Compound  Symmetry  Method  Remark  Result  measured
triclinic Li₂MnSiO₄  P1  r2SCAN+U  -  volume 10.6 Å^3/atom  Li2MnSiO4 (Pmn21): volume = 10.52 Å³/atom (295 K, diffraction)
monoclinic SrGdMo₂O₆  P2₁  r2SCAN+U  -  formation energy per atom -2.76 eV/atom  -
monoclinic NaPdF₄  P2₁/c  r2SCAN  -  volume 13.6 Å^3/atom  -
tetragonal Cs₂BiInBr₆  I4/m  HSE06  -  computed minimum direct band gap 1.41 eV  -
rhombohedral Li₃Ga₂  R3̄m  r2SCAN  -  volume 14.9 Å^3/atom  volume = 15.30 Å³/atom (diffraction)
rhombohedral Ag₃Co₄O₈  R3̄m  r2SCAN  -  largest local moment 0.31 μB; net magnetization 0.00 T; Fermi-level spin polarization magnitude 0.0 %; lowest energy among non-FM spin configurations, referenced to FM -4 meV per magnetic atom  -
tetragonal Fe₂RuH₆  I4/mmm  r2SCAN  -  formation energy per atom 0.16 eV/atom  -
NdZn4SbAs3  R3m  r2SCAN  -  formation energy per atom -0.52 eV/atom  -
rhombohedral BaCuF₄  R3̄  PBE  -  largest local moment 0.70 μB; net magnetization 0.11 T; lowest energy among non-FM spin configurations, referenced to FM 5 meV per magnetic atom  -
double perovskite Cs₂NaLuCl₆  -  r2SCAN+rVV10  -  volume 29.4 Å^3/atom  -
rock-salt KH  -  r2SCAN+rVV10  -  magnetization M 0.00 μB/atom  -
monoclinic NaLi₅B₂N₄  P2/m  derived from the RPA on formation and cohesion (on PBEsol's orbitals)  -  RPA formation energy per N atom -2.53 eV  -
orthorhombic Cs₃Pd₃S₄  Cmmm  r2SCAN  -  volume 31.4 Å^3/atom  -
hexagonal LuAgCd  P6̄2m  r2SCAN  -  mass density 10.03 g/cm³; decomposition energy (negative if stable) 8 meV per atom; cohesive energy (E_coh) 3.05 eV/atom; N(E_F) 0.64 per eV per atom  -
KCN  R3m  r2SCAN  -  volume 19.3 Å^3/atom  -
orthorhombic Fe₂GaB₂  Cmmm  r2SCAN  -  mass density 7.38 g/cm³; decomposition energy (negative if stable) 74 meV per atom; cohesive energy (E_coh) 5.05 eV/atom; N(E_F) 0.16 per eV per atom  -
hexagonal MgNi₃Be₂  P6/mmm  r2SCAN  -  magnetization M 0.00 μB/atom  -
tetragonal MgCrAs  P4/nmm  r2SCAN  -  computed bandgap energy 0.00 eV  -
tetragonal Cr₂NiP  I4̄  r2SCAN  -  largest local moment 2.86 μB; net magnetization 0.00 T; Fermi-level spin polarization magnitude 0.0 %  -
monoclinic Rb₂Pt₃O₈  C2/m  r2SCAN  the magnetic order is undecided  magnetization M 0.00 μB/atom  -
cubic SrMn₂H₆  Fd3̄m  r2SCAN  -  computed bandgap energy 0.00 eV  -
CrGeO4  I41/a  r2SCAN+U  -  lowest energy among non-FM spin configurations, referenced to FM 35 meV per magnetic atom  -
orthorhombic AgBaGdTe₃  Cmcm  PBE  -  mass density 6.53 g/cm³; cohesive energy (E_coh) 3.85 eV/atom  -
tetragonal RhPtAg₂Cd₄  P4/mmm  r2SCAN+rVV10  -  cohesive energy (E_coh) 3.15 eV/atom; N(E_F) 0.264 per eV per atom  -